Computed values

crystal & symmetry & case & theory & remark & result & lab value \\
\hline
Li$_4$S$_3$Se & #156 & - & r²SCAN & - & hole mass (harmonic mean over directions) 1.049 m_e; energy of mixing from LiS and LiSe in the P63/mmc structure 9.381 meV/atom & - \\
Ge$_2$PbSi (11-20) surface & #160 & slab thickness = 8.3 Å & LDA & doubtful: it includes the strain energy of another functional's geometry & surface energy 0.9 J/m2 & - \\
Ge$_3$Si & #12 & Si-site P (P$_{Si}$), +1% (11-20) epitaxial strain, dopant fraction 1/8 & LDA & - & lattice constant a 6.866 Å; lattice constant b 3.904 Å; lattice constant c 13.07 Å; mean distance from the doped site to its 4 nearest neighbours 2.426 Å; change in volume per atom -0.081 % & - \\
AgMg & #166 & neutral C interstitial defect (C$_{i}$), Mg-rich case, periodic cell with 32 atoms & PBEsol & - & formation energy 2.5 eV & - \\
C$_3$NbTaV & #156 & neutral vanadium on the Nb site, 24-site supercell, all Δμ = 0 relative to the elemental phases & PBE & doubtful: it includes the strain energy of another functional's geometry & formation energy 0.2 eV & - \\
δ-Al$_3$Pd$_2$ & #164 & - & r²SCAN & - & lattice constant a 4.210 Å; lattice constant c 5.176 Å & a = 4.227, c = 5.167 Å (δ) \\
zirconium titanate (100) surface & #31 & slab thickness = 7.9 Å & PBE & - & surface energy 0.4 J/m2 & - \\
CZTSe & #121 & Se-site I (I$_{Se}$), 1-in-20 replacement & PET-OMat-S+D3(BJ) (machine-learned potential) & - & substitution energy 0.4 eV & - \\
AuSe$_2$Tl (100) surface & #119 & slab thickness = 3.7 Å & r²SCAN & doubtful: the cells may differ in a second way, such as a distortion that only some of them made, so their differences needn't come from the stated change & work function 5.6 eV & - \\
GaInSe$_2$ & #31 & - & PBEsol & - & shear modulus (Hill average) 23.18 GPa; Young's modulus (Hill average) 56.98 GPa; Poisson's ratio (Hill average) 0.229 & - \\
HfTi2VO8 & Pm & neutral Ti vacancy (site 1 of 2), 24-atom cell & r²SCAN & - & mean outward shift of the defect site's first shell of neighbours 0.192 Å; largest shift of a host atom 0.431 Å & - \\
Ga$_2$SSe & #156 & 2D sheet, 1L & HSE06@PBE & - & theoretical band gap 3.1 eV & - \\
CoIrNiSi$_6$ (100) surface & #107 & slab thickness = 5.8 Å & revPBE & doubtful: it includes the strain energy of another functional's geometry & surface energy 1.4 J/m2 & - \\
Pt & Fm-3m & (001) surface, 4.0 Å film & SevenNet-l3i5 (machine-learned potential) & - & surface energy 1.8 J/m2 & Pt (Fm-3m): mean surface energy = 2.28 J/m² (solid at melting point) \\
L10 AgAu (101) surface & - & slab thickness = 12.0 Å & PBEsol & - & density of states within about 0.2 eV of the Fermi level 0.294 states/eV per atom & - \\
orthorhombic magnesium germanium nitride (100) surface & #33 & slab thickness = 13.8 Å & PBEsol & - & surface energy 1.8 J/m2 & - \\
MoSi$_6$W$_2$ (100) surface & #12 & slab thickness = 3.9 Å & PBEsol & - & theoretical band gap 0.0 eV & - \\
GaInSb$_2$ & #156 & - & SevenNet-l3i5 (machine-learned potential) & - & volume 33 Å³/atom & - \\
CoB & Cmcm & (010) surface, 3.6 Å film & PBEsol & - & work function 5.2 eV & - \\
LiAsSe2 & C2/m & P substituting for As, 1 in 8 & r2SCAN+D3(BJ) & - & theoretical widest gap near the Fermi level 0.358 eV; theoretical gap between filled and empty levels 0.358 eV & undoped LiAsSe2 (Cc): band gap = 1.06 eV (powder) \\
CGe$_2$Si$_3$ (11-20) surface & #156 & slab thickness = 7.2 Å & LDA & - & mean distance to the nearest neighbour 2.125 Å; distance between the film's outermost nuclei 6.759 Å; shortest distance between two atoms 1.809 Å & - \\
Al$_4$GaSb$_5$ (11-20) surface & #160 & slab thickness = 8.7 Å & PBE+D3(BJ) & - & electron affinity 4.0 eV & - \\
scotlandite (lead sulfite) & - & (010) facet, slab thickness = 10.6 Å & HSE06@PBE & - & ionization potential 6.9 eV & - \\
Bi$_3$SSe$_2$ (11-20) surface & #164 & slab thickness = 6.8 Å & PBEsol & - & work function 4.3 eV & - \\
CoRu$_3$ & #44 & - & PBEsol & - & density of states within about 0.2 eV of the Fermi level 1.032 states/eV per atom; mean Fermi velocity 3.971 10⁵ m/s; spin polarisation near the Fermi level 4.74 %; largest spin moment on one atom 0.701 μB & - \\
4H-tin disulfide & - & 2D sheet, 2-layer stack & HSE06@PBE & - & theoretical band gap 2.2 eV & bulk SnS2 (4-layer polytype, P63mc): band gap = 2.22 eV (optical absorption) \\
ZnSiO3 & C2/m & (100) surface, 5.9 Å film & SevenNet-0 (machine-learned potential) & - & surface energy 0.6 J/m2 & - \\
Nb3W & Fm-3m & (110) surface, 4.6 Å film & PBE & - & mean distance to the nearest neighbour 2.659 Å; distance between the film's outermost nuclei 2.305 Å; shortest distance between two atoms 2.628 Å & - \\
Al$_4$Ir$_2$NiRu (10-10) surface & #166 & slab thickness = 3.6 Å & PBEsol & - & mean distance to the nearest neighbour 2.433 Å; distance between the film's outermost nuclei 2.775 Å; shortest distance between two atoms 2.327 Å & - \\
L12 Fe$_3$Pt (111) surface & #221 & slab thickness = 4.3 Å & PET-OMat-S (machine-learned potential) & - & surface energy 1.9 J/m2 & - \\
CN$_2$Ti$_3$ & #71 & neutral missing Ti atom (v$_{Ti}$) (site 1 of 2), 30-site supercell, all Δμ = 0 relative to the elemental phases & PBEsol & - & formation energy 5.3 eV & - \\
NbWCN & P3m1 & (11-20) surface, 8.8 Å film & PBE & - & mean distance to the nearest neighbour 2.129 Å; distance between the film's outermost nuclei 7.294 Å; shortest distance between two atoms 2.024 Å & - \\